DFT results

InMg₂N (space group P3̄m1) was studied in r2SCAN, where its formation energy from the elements equals -0.47 eV atom⁻¹.
Within r2SCAN+rVV10, with independent particles, PrAsSe (space group P4/nmm) (gap: HSE06) is found to have a layer thickness d (OD = 3, λ = 193 nm) of 44 nm, an index of refraction of the film at 193 nm of 1.65 and a thin-film extinction coefficient (k) at λ = 193 nm of 2.42.
beta-RuP4 (space group P-1) was studied in HSE06, where its HSE06 BTE lattice thermal conductivity κ_L in the best-conducting direction at room temperature equals 37.69 W m⁻¹ K⁻¹.
Within Boltzmann equation in PET-MAD, on a structure that the potential relaxed and DFT didn't, GaGeO₃ (space group P3̄1m) (temperature: 300) is found to have an average κ_L at room temperature (MLIP, BTE) of 22.57 W m⁻¹ K⁻¹, a lattice contribution to the thermal conductivity at room temperature, maximum over all directions (Boltzmann transport, machine-learnt potential) of 26.20 W m⁻¹ K⁻¹, a phonon thermal conductivity κ_ph in the direction where it is lowest, from the Boltzmann equation with an ML potential at room temperature of 15.31 W m⁻¹ K⁻¹, a highest-to-lowest directional ratio of lattice thermal conductivity κ_l at room temperature obtained by solving the BTE with a machine learning potential (MLP) of 1.71, an isotropic average of κ_l at room temperature in the absence of isotopic disorder (MLFF-based Boltzmann transport calculation) of 23.02 W m⁻¹ K⁻¹ and a mean relative phonon linewidth at room temperature (BTE, machine-learning potential) of 1.37 %.
Within r2SCAN, a (201) slab of Hf₂Sc₃N₄ (space group C2/m) is found to have an E_surf of 2.00 J m-2.
ThBC (space group P4122) was studied in r2SCAN, where its lowest optical phonon frequency ω_opt(Γ) equals 31 cm-1 and its maximum zone-center phonon frequency without the nonanalytic correction equals 1216 cm-1.
Ga₉Mg₂La₃ (space group Immm) was studied in PBEsol, where its net magnetic moment μ equals 0.00 Bohr magnetons per atom.
Ga₃AgAs₂Se₂ (space group P4̄m2) was studied in Slack's formula on r2SCAN+rVV10's elastic constants, where its Slack-model lattice thermal conductivity κ_L at room temperature equals 2.6 W m⁻¹ K⁻¹.
Zr6FeBi2 (space group P-62m) was studied in PBEsol, where its calculated density equals 8.81 g/cm3, its E_compound − E_competing phases equals -48 meV/atom and its DOS at the Fermi level equals 1.00 per eV per atom.
ScY₃O₆ (space group Ia3̄) was studied in HSE06, where its HSE06 BTE lattice thermal conductivity κ_L in the best-conducting direction at room temperature equals 8.34 W m⁻¹ K⁻¹.
Within Boltzmann equation in r2SCAN, IrFeO₄ (space group P2/c) (temperature: 300) (remark: without scattering by electrons or spins; metallic, and in good metals electrons carry most of the heat; the lattice part leaves out scattering by electrons, so may be too high) is found to have an average lattice thermal conductivity at room temperature (r2SCAN) of 13.28 W m⁻¹ K⁻¹, a lowest directional κ_L at room temperature (r2SCAN, phonon BTE) of 11.35 W m⁻¹ K⁻¹ and a highest-to-lowest directional ratio of lattice thermal conductivity κ_l at room temperature obtained by solving the BTE with r2SCAN force constants of 1.50.
GeO (space group P2₁2₁2₁) was studied in r2SCANh, where its calculated band-gap energy equals 1.69 eV.
The (001) surface of Mg2Ni5B4 (space group C2/m) (no spin) was studied in r2SCAN, where its WF equals 3.81 eV.
Within r2SCANh, Al₂Ge₂O₇ (space group C2/c) is found to have a volume of 11.4 A^3/atom. Experiment gives it a volume of 11.39 Å³/atom (diffraction).
Within r2SCAN, the (301) surface of MgP2 (space group Pna21) (remark: may be polar) is found to have an E_surf of 0.74 J m-2.
Within r2SCAN, perovskite NbCaO₃ is found to have a net magnetic moment μ of 0.00 Bohr magnetons per atom.
Within r2SCAN+rVV10, the (212) surface of PrRhIn4 (space group Pmma) is found to have an E_surf of 1.09 J m-2.
Ba4Zn3Ga (space group Pmm2) was studied in r2SCAN+rVV10, where its shear modulus of elasticity equals 11 GPa and its elastic modulus equals 29 GPa.
In₂MgCu₂S₅ (space group Cm) was studied in r2SCAN+rVV10, where its formation energy from the elements equals -0.82 eV atom⁻¹.
Mg2Pd5Al (space group Pbam) was studied in r2SCAN, with independent particles, where its thin-film extinction coefficient (k) at λ = 365 nm equals 2.45 and its index of refraction of the film at 365 nm equals 1.47.
Within HSE06, AgKO (space group I4/mmm) is found to have a formation energy from the elements of -0.77 eV atom⁻¹.
Sn₂TiHfSc₂ (space group P4̄m2) was studied in r2SCAN, where its volume equals 22.5 A^3/atom.
Within r2SCAN, AgAuTe (space group P21/c) is found to have a volume of 25.5 A^3/atom.
Within r2SCAN+rVV10, ZnCN2 (space group I-42d) is found to have a volume of 12.8 A^3/atom. Experimentally, ZnCN2 (I-42d) has a volume of 13.16 Å³/atom (293 K, diffraction).